First-principles data

Calculations on Cs2Ge2ICl2Br3 [P1, triclinic] with PET-OMat-S+D3(BJ) (machine-learned potential) yield a volume per atom of 35.8 Å^3/atom.
With PBE+D3(BJ), we obtain for α-TiCl3 [R-3] a volume per atom of 22.3 Å^3/atom. In experiments on it, the volume is 24.04 Å³/atom (diffraction).
With DFT (PBE), we obtain for pyrite-type PdS2 [Pa-3] a volume per atom of 17.7 Å^3/atom. In the lab, PdS2 (Pbca) shows a volume of 18.99 Å³/atom (diffraction).
Calculations on MgSiAs2 [Pna2_1, orthorhombic] with DFT (PBE) yield a volume per atom of 24.2 Å^3/atom.